| formula | symmetry | case | functional | remark | atomic volume [Å³ per atom] | experimental value |
|---|---|---|---|---|---|---|
| Rb4KNaAu2O2 | P4/mmm | (001) biaxial strain, ε = -1.5% | PBEsol | - | 28.9 | - |
| tin sulfide (SnS) | F-43m | - | rev-vdW-DF2 | - | 34.0 | SnS (Pnma): volume 24.54 Å³/atom (diffraction) |
| HfTiNbN3 | Cmcm | - | MACE-MPA-0 (machine-learned potential) | - | 10.8 | - |
| sodium nickel oxide (Na8Ni5O10) | Cm | - | PBE+U | - | 13.3 | - |
| Mg4HfSiO8 | F-43m | - | SCAN | - | 10.3 | - |
| Hg5S3Se2 | R3m | - | LDA | - | 26.1 | - |
| rock-salt PbTe | Fm-3m | +1% uniaxial deformation along [001] | PBE | - | 35.8 | unstrained PbTe (Fm-3m): volume 33.90 Å³/atom (diffraction) |
| Ga2AlNAs2 | P3m1 | - | PBE | - | 19.4 | - |
| WMoSe3Te | P3m1 | -2.4% uniaxial deformation along [0001] | PET-OMAD-S+D3(BJ) (machine-learned potential) | - | 19.4 | - |
| Cu3NbSe2S2 | Cmm2 | (001) biaxial strain, ε = -0.5% | MACE-MPA-0 (machine-learned potential) | - | 22.3 | - |
| intermetallic RhAl | P3m1 | - | PBE | - | 14.7 | - |
| ScNbCS | R3m | -1.6% uniaxial deformation along [0001] | r²SCAN | - | 14.3 | - |
| InGaSe2 | P-6m2 | - | LDA | - | 25.5 | - |
| ScTe2Bi3Se | R3m | - | PBE+D3(BJ) | - | 29.0 | - |
| zirconium nitride (ZrN) | P6_3/mmc | +0.5% uniaxial deformation along [0001] | r²SCAN | - | 12.1 | unstrained ZrN (Fm-3m): volume 11.99 Å³/atom (diffraction) |
| tungsten carbide (WC) | P6_3mc | - | PBE | - | 12.8 | WC (P-6m2): volume 10.32 Å³/atom (diffraction) |
| tetragonal ZnV2O4 | - | - | PBE | - | 10.7 | ZnV2O4 (Fd-3m): volume 10.62 Å³/atom (diffraction) |
| SrCa2Zr2Nb2O12 | R-3m | - | SevenNet-0+D3(BJ) (machine-learned potential) | - | 14.2 | - |
| Sb2Te3 | R-3m | +1.5% uniaxial deformation along [11-20] | PBE+D3(BJ) | - | 31.6 | unstrained Sb2Te3 (R-3m): volume 31.24 Å³/atom (diffraction) |
| AgHgPS3 | Cc | - | PBEsol | - | 21.0 | - |
| Zr2S3Te | P3m1 | (0001) biaxial strain, ε = -3% | PBE+D3(BJ) | - | 22.3 | - |
| MoSnS2Te2 | P-6m2 | at 6 GPa | LDA | - | 20.2 | - |
| manganese cobalt sulfide (MnCoS2) | R-3m | +1% uniaxial deformation along [0001] | PBEsol | - | 13.5 | - |
| AlB3N4 | Pmm2 | - | GFN1-xTB (tight binding) | doubtful: it relaxed to a cell whose proportions differ from the given one's by over 8% | 11.5 | - |
| HfSiO4 | Cmmm | pressurized to 4.5 GPa | MACE-MPA-0 (machine-learned potential) | - | 10.0 | HfSiO4 (I41/amd) at ambient pressure: volume 10.73 Å³/atom (diffraction) |
| indium gallium arsenide (InGa4As5) | R3m | -0.8% uniaxial deformation along [1-100] | PBE | - | 24.8 | - |
| ilmenite-type MnSnO3 | R-3 | (0001) biaxial strain, ε = -3% | PET-OMat-S (machine-learned potential) | - | 12.2 | unstrained MnSnO3 (R-3): volume 12.02 Å³/atom (diffraction) |
| intermetallic Cd3Ga8 | Immm | - | PET-OMat-S (machine-learned potential) | - | 21.7 | - |
| intermetallic RbLi4La | P6/mmm | -1% uniaxial deformation along [0001] | MACE-MPA-0 (machine-learned potential) | doubtful: it relaxed to a cell whose proportions differ from the given one's by over 8% | 36.6 | - |
| TiGe3O8 | C2/m | (010) biaxial strain, ε = +1% | PBEsol | - | 9.8 | - |
| KNaTa2O6 | P4/mmm | - | SevenNet-l3i5+D3(BJ) (machine-learned potential) | - | 12.7 | - |
| D0a TaNi3 | - | -3.6% uniaxial deformation along [001] | EAM (force field) | - | 11.8 | unstrained TaNi3 (Pmmn): volume 12.34 Å³/atom (diffraction) |